Simulation summary

[optB88-vdW] SrAgSi (P6_3/mmc), barium on the strontium site (Ba_Sr), 1 in every 8 substituted (remark: doubtful: it includes the strain energy of another functional's geometry): substitution energy = 0.11 eV
[MS1] BiSbSSe2 (P2/m) (remark: doubtful: it includes the strain energy of another functional's geometry): energy of mixing from Bi2SSe2 and Sb2SSe2 in the R-3m structure = 1.360 meV/atom
[DFT-PBEsol] Bi2S2Se (Immm), (0 1 0) slab, 11.1 Å thick film: ionization energy = 5.14 eV
[PBEsol+D3(BJ)] MgHg2Te3 (Imm2), gallium on the magnesium site (Ga_Mg), 1 in every 5 substituted: calculated gap between filled and empty levels = 0.000 eV
[AM05] CsFeMo2O8 (P-3), neutral copper in an interstitial position (Cu_i), cell size N_atoms = 36 (remark: not the ground state): calculated gap between filled and empty levels = 0.000 eV
[DFT (r2SCAN)] Y2CrMoCSi2 (Cm), vanadium on the chromium site, 1 in every 4 substituted: substitution energy = -0.69 eV
[optPBE-vdW] Na2TlAs (P2_1/m), (0 1 0) slab, 6.8 Å thick film: electron affinity = 3.04 eV
[DFT-PBEsol] Fe3PtNi3 (I4mm), (1 0 0) slab, 3.8 Å thick film: density of states within about 0.2 eV of the Fermi level = 1.201 states/eV per atom, spin polarisation near the Fermi level = -65.55 %, largest spin moment on one atom = 2.878 μB
[hybrid DFT (HSE06)] SnSi4C2Ge3 (Cm), aluminum on the silicon site (Al_Si) (next to 2 C), 1 in every 12 substituted (remark: doubtful: it includes the strain energy of another functional's geometry): substitution energy = -1.07 eV
[DFT (r2SCAN)] Li8N2Te (I4_1md), arsenic on the nitrogen site (As_N), 1 in every 8 substituted: calculated widest gap near the Fermi level = 2.474 eV, calculated gap between filled and empty levels = 2.474 eV
[PET-MAD-S 1.6+D3(BJ) (machine-learned potential)] FrSnAs (P6_3mc) (remark: without LO-TO splitting): highest zone-center phonon = 200 cm⁻¹
[hybrid DFT (HSE06)] Al5As3Sb2 (Cm): calculated widest gap near the Fermi level = 1.331 eV, calculated gap between filled and empty levels = 1.331 eV
[DFT-PBEsol] MgHfPt2Bi2 (Fdd2), niobium on the hafnium site (Nb_Hf), 1 in every 4 substituted: substitution energy = 1.63 eV
[DD-r2SCANH] Cs2Ba3Cu2Sb2S10 (P-1): calculated widest gap near the Fermi level = 3.163 eV, calculated gap between filled and empty levels = 3.163 eV
[BLYP] Cs3H2F (Immm): transverse speed of sound in a polycrystal = 1.516 km/s, elastic Debye temperature = 155.8 K
[rMS-RPBEl] SnSi7C2 (Cm), neutral C vacancy (next to 2 Si), 30-atom cell: density of states within about 0.4 eV of the Fermi level = 0.196 states/eV per atom
[DFT (r2SCAN)] Ti2AlC MAX phase, rhodium on the titanium site (Rh_Ti), 1 in every 16 substituted: lattice constant a = 3.038 Å, lattice constant c = 13.69 Å, mean distance from the doped site to its 3 nearest neighbours = 2.188 Å, change in volume per atom = -1.346 %
[GAM] BaH2Cu3V2O10 (C2/m) (remark: not the ground state): largest spin moment on one atom = 0.591 μB
[DFT (r2SCAN)] Au4InGa2 (R-3m), (10-11) slab, 3.6 Å thick film: calculated band gap = 0.00 eV
[DFT (LDA)] PdPS (P213): density of states within about 0.4 eV of the Fermi level = 0.456 states/eV per atom
[vdW-DF-cx] CdGa5Al5O16 (Cm): calculated widest gap near the Fermi level = 2.643 eV, calculated gap between filled and empty levels = 2.643 eV
[DFT (LDA)] Ga3Al2As5 (I-4m2), (1 0 0) slab, 6.0 Å thick film: electron affinity = 5.01 eV
[rVV10] GeBiTe3 (P2_1/m), silicon on the bismuth site (Si_Bi), dopant: Si, 12.5%: density of states within about 0.4 eV of the Fermi level = 0.599 states/eV per atom
[DFT-PBEsol] BeP2 (P41212), (001) surface, 4.2 Å film: surface energy = 0.88 J/m²
[r2SCAN+SOC] Ta3AsP2 (P-6m2), (11-20) surface, 5.0 Å film: work function = 4.45 eV
[PET-MAD-S 1.6 (machine-learned potential)] Sc8Te3Se5 (Imm2): shear modulus (Hill average) = 40.21 GPa, Young's modulus (Hill average) = 102.9 GPa, highest zone-centre vibration of the computed cell = 249.8 cm⁻¹, energy of mixing from ScTe and ScSe in the P63/mmc structure = 43.55 meV/atom, Poisson's ratio (Hill average) = 0.280, longitudinal speed of sound in a polycrystal = 4.980 km/s
[SevenNet-0 (machine-learned potential)] CaGd2O4 (Fd-3m), neutral missing gadolinium atom (v_Gd), vs. pure elements, 28 atoms/cell: formation energy = 11.56 eV
[DD-r2SCANH] 2H-SnS2 (P-3m1), nickel on the tin site (Ni_Sn), 1 in every 9 substituted: calculated widest gap near the Fermi level = 1.875 eV, calculated gap between filled and empty levels = 1.875 eV; vs expt.: undoped SnS2 (2H polytype, hexagonal layered, P-3m1): band gap = 2.25 eV (single crystal, 300 K, FTIR optical absorption)
[DFT (r2SCAN)] V2MoSi (Ama2), (110) surface, 3.8 Å film: density of states within about 0.2 eV of the Fermi level = 0.976 states/eV per atom
[DFT (r2SCAN)] Pt (Fm-3m), (3 1 1) slab, 7.1 Å thick film: surface energy = 2.02 J/m²; vs expt.: Pt (Fm-3m): mean surface energy = 2.49 J/m² (by extrapolating the liquid's surface tension to 0 K)
[DFT-PBEsol] WP4 (C2/c), (001) surface, 5.4 Å film: surface energy = 1.22 J/m²
[hybrid DFT (HSE06)] SnCd2HgSe4 (I-4): density = 5.690 g/cm³, mean distance to the nearest neighbour = 2.703 Å, lattice constant a = 6.319 Å, lattice constant c = 12.57 Å, mean distance from Hg to its 4 nearest neighbours = 2.698 Å, mean distance from Cd to its 4 nearest neighbours = 2.676 Å